Formula  Space group  Case  Functional  Result  experiment
2H-Si  -  -  MACE-MPA-0 (machine-learned potential)  shear modulus (Hill average) 53.12 GPa; Young's modulus (Hill average) 132.3 GPa; energy relative to the diamond structure -2.88 meV/atom; Poisson's ratio (Hill average) 0.245; Vickers hardness (empirical estimate) 8.021 GPa; longitudinal speed of sound in a polycrystal 8.328 km/s  Si (Fd-3m): shear modulus = 66.2 GPa, Young's modulus = 163 GPa (single crystal, listed for {111} crack plane), longitudinal speed of sound = 9101 m/s; Si (amorphous): Poisson's ratio = 0.22 (298 K); Si (cubic, Fd-3m): Knoop hardness = 1150 kgf/mm², or 11.28 GPa (298 K)
fcc Ti  -  -  GFN1-xTB (tight binding)  shear modulus (Hill average) 63.17 GPa; Young's modulus (Hill average) 166.8 GPa; elastic constant C11 226.3 GPa; elastic constant C12 119.5 GPa; elastic constant C44 70.65 GPa  Ti (P63/mmc): shear modulus = 44.8 GPa (polycrystal, annealed); Ti (hcp): Young's modulus = 116 GPa (average)
Rb₄PtPd  R3̄m, no. 166  on the lattice of K4PtPd  PET-OMat-S (machine-learned potential)  shear modulus (Hill average) 4.26 GPa; Young's modulus (Hill average) 11.87 GPa; elastic constant C11 23.05 GPa; elastic constant C12 15.41 GPa; elastic constant C13 16.62 GPa; elastic constant C33 23.30 GPa  -
CsCl-type TiZn  -  -  LDA  shear modulus (Hill average) 60.00 GPa; Young's modulus (Hill average) 157.3 GPa; elastic constant C11 169.0 GPa; elastic constant C12 123.9 GPa; elastic constant C44 112.6 GPa; Poisson's ratio (Hill average) 0.311  -
Pb₂TiSnO₆  P4/mmm, no. 123  -  PBE  shear modulus (Hill average) 83.23 GPa; Young's modulus (Hill average) 212.5 GPa; elastic constant C11 274.8 GPa; elastic constant C12 102.3 GPa; elastic constant C13 103.7 GPa  -
Sc₂InAlO₆  R3, no. 146  -  MACE-MPA-0 (machine-learned potential)  shear modulus (Hill average) 83.52 GPa; Young's modulus (Hill average) 215.8 GPa; elastic constant C11 310.4 GPa; elastic constant C12 144.1 GPa; elastic constant C13 102.4 GPa; elastic constant C33 256.6 GPa  -
HfW₄C₅  P6̄m2, no. 187  -  MACE-MPA-0 (machine-learned potential)  shear modulus (Hill average) 190.8 GPa; Young's modulus (Hill average) 494.8 GPa; elastic constant C11 699.2 GPa; elastic constant C12 251.4 GPa; elastic constant C13 248.4 GPa; elastic constant C33 757.9 GPa  -
tetragonal HfO₂  -  -  r²SCAN  shear modulus (Hill average) 71.86 GPa; Young's modulus (Hill average) 193.4 GPa; elastic constant C11 410.2 GPa; elastic constant C12 254.0 GPa; elastic constant C13 70.52 GPa  HfO2 (P21/c): shear modulus = 109.2 GPa (powder, sonic resonance at room temperature); HfO2 (monoclinic, P21/c): Young's modulus = 240 GPa (298 K)